First-principles data

Within DFT-r2SCAN, ordered In$_{0.75}$Ga$_{0.25}$Sb (R3m) is found to have a lowest optical phonon at the zone centre (negative if imaginary) of 30.05 cm⁻¹.
Within DFT-PBEsol, hexagonal yttrium monoaluminate (P6$_{3}$/mmc) is found to have a lowest optical phonon at the zone centre (negative if imaginary) of 111.7 cm⁻¹, a mean electronic relative permittivity of 3.853, a long-wavelength refractive index (mean over directions) of 1.963 and a birefringence (extraordinary less ordinary index) of -0.045. Experiment gives YAlO3 (Pnma) a refractive index of 1.95 (single crystal, at 370 nm, Ce-activated) and a size of the birefringence of 0.017 (single crystal, at 589 nm). Experiment gives YAlO3 (orthorhombic distorted perovskite (Pbnm), Pnma) an electronic permittivity of 3.677 (single crystal, along a, 300 K, spectroscopic ellipsometry).
Within DFT-PBEsol, Sr2InVS6 (Pmm2) is found to have a lowest optical phonon at the zone centre (negative if imaginary) of -85.80 cm⁻¹.
GeSb$_{2}$S$_{4}$ (I$\bar{4}$m2) was studied in DFT (LDA), where its lowest optical phonon at the zone centre (negative if imaginary) equals -158.7 cm⁻¹.